We ran SevenNet-0 (machine-learned potential) on hcp Co in P6₃/mmc, hexagonal and found that its volume is 10.8 Å³ per atom. Experimentally, it has a volume of 11.07 Å³/atom (diffraction).

When MgSiO₃ in C2/m, monoclinic is calculated with rigid-ion Morse (force field), the volume is 10.2 Å³ per atom. Experimentally, MgSiO3 (Pbca) has a volume of 10.41 Å³/atom (diffraction).

When TiTaRuCo in P4mm, tetragonal is calculated with CHGNet 0.3.0 (machine-learned potential), the volume is 14.7 Å³ per atom.

When RhSb₂Se₈ in P-1, triclinic is calculated with PET-OMAD-S (machine-learned potential), the volume is 23.1 Å³ per atom.